Within B3LYP, Ni substituting for Au in AgAuO (Cmme) (1 in 8) (remark: doubtful: the step to a band edge, which was taken from another method's bands, may not hold here) is found to have a theoretical widest gap near the Fermi level of 2.318 eV and a theoretical gap between filled and empty levels of 2.318 eV. The (110) surface of rock-salt NaBr (Fm-3m) (4.3 Å film) was studied in HSE06, where its electron affinity equals 2.07 eV. Experiment gives NaBr (Fm-3m) an electron affinity of 0.4 eV (experimental parameter quoted from the review by Poole et al.). Within MACE-MPA-0 (machine-learned potential), AsHg<sub>2</sub>I(11-20) surface (R3m, rhombohedral) (t<sub>film</sub> = 4.5 Å) is found to have a surface energy of 0.03 J/m². A neutral Se<sub>i</sub> center in K<sub>2</sub>Se<sub>3</sub> (Cc, monoclinic) (K-rich limit, 30-atom supercell) was studied in MACE-MPA-0+D3(BJ) (machine-learned potential), where its defect formation energy equals 2.07 eV. A La<sub>Cd</sub> center in Cu3Au-type CdPt<sub>3</sub> (sublattice concentration 1/8) was studied in PBEsol, where its lattice constant a equals 4.005 Å, its mean distance from the doped site to its 12 nearest neighbours equals 2.898 Å and its change in volume per atom equals 1.869 %. Within PBEsol, Ge<sub>2</sub>NiRu(100) surface (P2<sub>1</sub>, monoclinic) (t<sub>film</sub> = 14.1 Å) is found to have a density of states within about 0.2 eV of the Fermi level of 0.432 states/eV per atom. A neutral P<sub>Se</sub> center in Mg<sub>4</sub>P<sub>2</sub>Se (P4/mmm, tetragonal) (calculated in a cell of 28 atoms) was studied in LDA, where its mean outward shift of the defect site's first shell of neighbours equals -0.082 Å and its largest shift of a host atom equals 0.095 Å. CsO<sub>2</sub>Sb(001) surface (C2/c, monoclinic) (t<sub>film</sub> = 7.1 Å) was studied in PBEsol, where its ionization potential equals 4.37 eV. Sb substituting for Nb in NbSiC2 (P63mc) (1 in 8) was studied in PET-OMat-S (machine-learned potential), where its substitution energy equals 2.74 eV. Within r²SCAN, C<sub>2</sub>SiTa(11-20) surface (R3m, rhombohedral) (t<sub>film</sub> = 4.8 Å) is found to have a density of states within about 0.2 eV of the Fermi level of 0.247 states/eV per atom. antifluorite Li<sub>2</sub>S (Fm-3m, cubic) was studied in MACE-MPA-0 (machine-learned potential), where its volume equals 15.7 Å³ per atom. In experiments on it, the volume is 15.62 Å³/atom (diffraction). A Nb<sub>Ti</sub> center in columbite O<sub>2</sub>Ti (25% Nb doping) was studied in PBE, where its lattice constant a equals 4.645 Å, its lattice constant b equals 5.613 Å, its lattice constant c equals 5.010 Å, its mean distance from the doped site to its 6 nearest neighbours equals 2.015 Å and its change in volume per atom equals 3.678 %. A (10-10) film of Ta2C (about 8 Å thick, with V for the outermost Ta) was studied in PBE, where its mean distance to the nearest neighbour equals 2.117 Å, its height between the outermost atoms equals 6.409 Å and its distance from a replaced site to the nearest atom of the rest of the film equals 2.021 Å. AsIn<sub>2</sub>N (P-4m2, tetragonal) was studied in PBEsol, where its theoretical band gap equals 0.00 eV. Within LDA, a (100) thin film of GeTe (ca. 12 Å thick, outermost germanium exchanged for lead) (remark: doubtful) is found to have a work function of 5.51 eV. Pt9GaSn2 (P-3m1) was studied in PBE, where its density of states within about 0.4 eV of the Fermi level equals 0.388 states/eV per atom.